Calculated properties

## tetragonal Rb2SnPbI6 (No. 123)
PBEsol results
calculated Eg: 0.6 eV

## rhombohedral In2PSb (No. 160), ε_biax = -2% in the (0001) plane
PBE results
calculated Eg: 0.0 eV

## SnBi5 (P-62m)
r2SCAN results
calculated Eg: 0.0 eV

## gallium monotelluride, free-standing 2D crystal, in-plane uniaxial ε = +6%, ⊥ shortest lattice translation
r2SCAN results
calculated Eg: 1.5 eV

## FeB-type titanium monosilicide (No. 62), -2.25% biaxial strain parallel to (001), zero out-of-plane strain
PBE results
calculated Eg: 0.0 eV
observed: unstrained TiSi (Pnma): band gap = 0 eV (metallic, no gap)

## orthorhombic copper(I) gallium oxide (No. 36), ε_biax = +3% in the (010) plane
r2SCAN+rVV10 results
calculated Eg: 0.0 eV
observed: unstrained CuGaO2 (delafossite): optical gap = 3.6 eV (direct absorption edge)

## rhombohedral sodium metaniobate (No. 160), +2.25% [1-100]/[11-20] shear strain
HSE06@PBE results
calculated Eg: 4.0 eV
observed: unstrained NaNbO3 (Pbcm): band gap = 3.4 eV (photoconductivity)

## orthorhombic Ni4Pt2Si3 (No. 38), +1% strain applied along the [010] axis
revPBE results
calculated Eg: 0.0 eV

## orthorhombic hafnium(IV) silicate (No. 65)
GW (G₀W₀@PBEsol) results
calculated Eg: 3.9 eV
observed: HfSiO4 (amorphous): band gap = 6.0 eV

## orthorhombic HfZrTi2S8 (No. 21)
r2SCAN+rVV10 results
remark: doubtful: the gap is so narrow that the bands may be crossed or inverted
calculated Eg: 0.0 eV

## Li8CoO6 (P63cm)
PBE results
remark: doubtful: the gap is so narrow that the bands may be crossed or inverted
calculated Eg: 0.1 eV

## Si3Ge5 (Pmm2), -1.5% biaxial strain in the (100) plane
HSE06 results
calculated Eg: 0.9 eV

## rhombohedral Ga5Sb3Bi2 (No. 160), using the In5Sb3Bi2 cell parameters
PBE results
calculated Eg: 0.0 eV

## Ru4GeSi (P-6m2), at 4 GPa
PBEsol results
calculated Eg: 0.0 eV

## ZrSe2 (Fm-3m)
optB88-vdW results
calculated Eg: 0.0 eV
observed: ZrSe2 (C6 (CdI2 type), P-3m1): optical gap = 1.2 eV (298 K)

## monoclinic Sn3SiO8 (No. 10), pressure: 10 GPa
PBEsol results
calculated Eg: 1.9 eV

## trigonal In3GaTe2Se2 (No. 156), +2.4% biaxial strain parallel to (0001), zero out-of-plane strain
LDA results
calculated Eg: 0.3 eV

## trigonal Cd3Zn3S4Se2 (No. 156), -3% biaxial strain parallel to (0001), zero out-of-plane strain
HSE06@PBE results
calculated Eg: 1.5 eV

## rhombohedral Li2GeTeO6 (No. 146)
GW (G₀W₀@PBE) results
calculated Eg: 3.4 eV
observed: band gap = 4.65 eV (powder, diffuse reflectance)

## cubic GeSi7 (No. 215), -1% strain applied along the [111] axis
GW (G₀W₀@PBE) results
calculated Eg: 0.8 eV

## marcasite-type FeSe2 (Pnnm), +3% uniaxial strain along [001]
HSE06 results
remark: doubtful
calculated Eg: 1.8 eV
observed: unstrained FeSe2 (Pnnm): band gap = 0.9 eV

## tetragonal Sr2RuSnO6 (No. 127)
LDA results
calculated Eg: 0.0 eV

## NaAuBr2 (R-3m), at 2 GPa
HSE06@PBE results
calculated Eg: 1.9 eV

## rhombohedral MgAl2S2Se2 (No. 166), ε_biax = -2.4% in the (0001) plane
HSE06 results
calculated Eg: 3.2 eV